ScMnSi (P-62m) by r2SCAN meta-GGA → ΔE$_f$ -0.67 eV/atom
rhombohedral Sr$_5$VSb$_4$ (#146) by r2SCAN meta-GGA → cell volume per atom 33.7 Å³ per atom
monoclinic CuNiGa$_2$S$_4$ (#7), double counting: fixed, bands: pbesol, kelvin: 600 by PBEsol+DMFT at 600 K with a fixed double counting → magnetic-ion contribution to the states at the poorer edge of the DMFT gap (0 if there is no gap or a wide band sets it) 0.00 %
orthorhombic TiMn$_3$RuP$_4$ (#63) by r²SCAN+rVV10 → mass per unit volume 5.83 g cm⁻³, cohesive energy per atom 4.62 eV/atom, electronic DOS g(E$_F$) 0.588 per eV per atom
orthorhombic LuSc$_3$Mo$_2$N$_6$ (#21) by HSE06 hybrid DFT → calculated E$_g$^dir 1.59 eV
tetragonal V$_2$MoO$_4$ (#91) by r²SCAN+U → energy of the lowest non-altermagnetic order relative to the lowest altermagnetic order -12.5 meV per magnetic atom
monoclinic La$_2$Tc$_3$O$_9$ (#15) by HSE06 hybrid DFT → cell volume per atom 13.0 Å³ per atom
monoclinic Mg$_{17}$Mn$_3$V$_5$O$_{25}$ (#8) by r²SCAN+U → cell volume per atom 9.7 Å³ per atom
tetragonal Cr$_3$ZnN (#115), (100) face by r2SCAN meta-GGA → surface energy per unit area 1.59 J/m2
tetragonal TaMoCrC (#129) by r2SCAN meta-GGA → mass per unit volume 10.80 g cm⁻³, energy above the lowest-energy combination of other phases 337 meV/atom, cohesive energy per atom 6.19 eV/atom, electronic DOS g(E$_F$) 0.46 per eV per atom
monoclinic NiSi (#12) by r2SCAN meta-GGA → bulk modulus B$_0$ 194 GPa; vs observed: NiSi (Pnma): bulk modulus 165 GPa (powder, 300 K, synchrotron X-ray diffraction in a diamond anvil cell)
tetragonal PmUSn$_3$ (#115) by r2SCAN meta-GGA → ΔE$_f$ -0.54 eV/atom
orthorhombic RbFeSiO$_4$ (#33) by r²SCAN+U → mass per unit volume 3.43 g cm⁻³, energy above the lowest-energy combination of other phases -20 meV/atom
rhombohedral CaZnHf$_2$N$_4$ (#166) by r2SCAN meta-GGA → calculated E$_g$^dir 1.53 eV
monoclinic Ti$_6$IrCu (#11) by r2SCAN meta-GGA → cell volume per atom 15.7 Å³ per atom
YNi2 (P63/mmc), (10-11) surface, no spin by r2SCAN meta-GGA → surface energy per unit area 1.48 J/m2
rhombohedral Pd$_3$S$_8$ (#148) by r2SCAN meta-GGA → rigidity modulus 21 GPa, E-modulus 58 GPa
CuMgMnPtSe4 (P-3m1) by r²SCAN+rVV10 (remark: the magnetic order is undecided) → net magnetic moment μ 0.12 μB/atom
tetragonal ZnIn$_2$SnSb$_4$ (#112) by r²SCAN+rVV10 → ΔE$_f$ -0.14 eV/atom
B₂CoCuO₅ (P-1) by PET-OMat, harmonic, on a structure that the potential relaxed and DFT didn't → lowest Γ-point optical phonon frequency from a machine-learned potential (negative if imaginary) 51 1/cm, ML-potential frequency of the top Gamma-point phonon excluding the LO shift 1392 1/cm, phonon ω$_{min}$ over cell-doubling q (ML potential, < 0 if imaginary) 23 1/cm, most negative phonon frequency (MLIP, 0 if no imaginary modes) 0 1/cm, highest phonon frequency from a machine-learned interatomic potential 1462 1/cm, ⟨ω$_{ph}$⟩ (ML potential) 504 1/cm
monoclinic Zn$_2$AlO$_2$(AsO$_4$) (#13) by r²SCAN+rVV10 → cell volume per atom 10.3 Å³ per atom
LuCr2Ga4 (I4/mmm), (301) surface by r2SCAN meta-GGA → surface energy per unit area 1.16 J/m2
PtHfIrO6 (Pmn21) by r2SCAN meta-GGA (remark: the magnetic order is undecided) → largest atom-resolved magnetic moment 0.41 Bohr magnetons, saturation magnetization 0.11 T, energy gain of the FM state over the most stable alternative spin configuration 0.0 meV per magnetic atom
tetragonal AgAs$_2$P (#122) by r²SCAN+rVV10 → calculated band gap E$_g$ 0.16 eV
patronite VS$_4$ (#15) by r²SCAN+rVV10 → mass per unit volume 2.83 g cm⁻³, energy above the lowest-energy combination of other phases -28 meV/atom, cohesive energy per atom 4.11 eV/atom; vs observed: density 2.834 g/cm³ (patronite, calculated from cell, X-ray)
monoclinic Pt$_3$AgO (#10) by r2SCAN meta-GGA → cell volume per atom 14.6 Å³ per atom
monoclinic Sm$_2$YCuO$_5$ (#11) by r2SCAN meta-GGA → cell volume per atom 14.9 Å³ per atom
cubic NaCdBi (#216) by r²SCAN+rVV10 → mass per unit volume 6.74 g cm⁻³, cohesive energy per atom 1.96 eV/atom, electronic DOS g(E$_F$) 0.011 per eV per atom
monoclinic GaP$_3$N$_6$ (#14) by r²SCAN+rVV10 → ΔE$_f$ -0.53 eV/atom
triclinic V$_2$GaSn (#2) by r2SCAN meta-GGA → largest atom-resolved magnetic moment 1.76 Bohr magnetons, saturation magnetization 0.00 T, absolute spin polarisation at the Fermi level 0.00 %
orthorhombic FeAlGe$_2$ (#51) by r2SCAN meta-GGA (remark: the magnetic order is undecided) → net magnetic moment μ 0.00 μB/atom
tetragonal Mn$_2$Pd$_6$B (#123), (001) face by r2SCAN meta-GGA → surface energy per unit area 1.55 J/m2